Experimentally, BaO3Ti (Pm-3m) has a band gap of 3.41 eV (thermal gap from high-temperature equilibrium conductivity (above 600 C), conductivity minimum vs PO2). cubic BaO3Ti was studied in GGA-PBEsol, where its theoretical widest band gap in the vicinity of the Fermi level equals 1.787 eV and its theoretical energy separation between the highest filled and lowest empty states equals 1.787 eV.
Within GGA-PBEsol, a (11-20)-oriented surface of AgBaBi in #194 (4.9 Å film) is found to have an E_vac − E_VBM of 3.67 eV.
Within GGA-PBEsol, a neutral vacant lutetium site (Va_Lu) in H2Lu in #139 (under -2% of biaxial strain in the (001) plane, 24-atom cell) is found to have a mean radial shift ⟨Δr⟩ of the defect's first neighbours (negative if inward) of 0.128 Å and a maximum atomic displacement in the host lattice of 0.257 Å.
A (110)-oriented surface of HfN3Zr2 in #139 (4.5 Å film) was studied in r²SCAN, where its density of electronic states g(E) within roughly 0.2 eV on either side of the Fermi level equals 0.446 states/eV per atom.
Experimentally, bulk K (bcc, Im-3m) has a band gap of 0 eV (a metal, no gap). Within GGA-PBEsol, a (001)-oriented surface of K in #229 (10.4 Å film) is found to have a theoretical energy band gap of 0.00 eV.
As measured, CuO3Sr2 (Immm) has a = 12.72, b = 3.904, c = 3.496 Å (orthorhombic chain cuprate, powder X-ray diffraction, on the paper's own axes). CuO3Sr2 in #71 was studied in GGA-PBE, where its a-axis length equals 3.546 Å, its b-axis lattice constant equals 3.974 Å and its c equals 12.66 Å.
In experiments on undoped N4Si3 (amorphous), the band gap is 5.0 eV (stoichiometric). An indium dopant on a silicon site (In_Si) in β-N4Si3 (8.33% In) was studied in r²SCAN (remark: doubtful: the moment doesn't fit the electron count, so bands are partly filled on this k-mesh), where its theoretical widest band gap in the vicinity of the Fermi level equals 4.490 eV and its theoretical energy separation between the highest filled and lowest empty states equals 0.000 eV.
Within PBE+U, Mg2CuZnO4 in Pmmm (remark: doubtful: it includes the strain energy of another functional's geometry) is found to have an alloy formation enthalpy from the Pmmm parent compounds Mg3ZnO4 and Cu3ZnO4 of -0.753 meV per atom.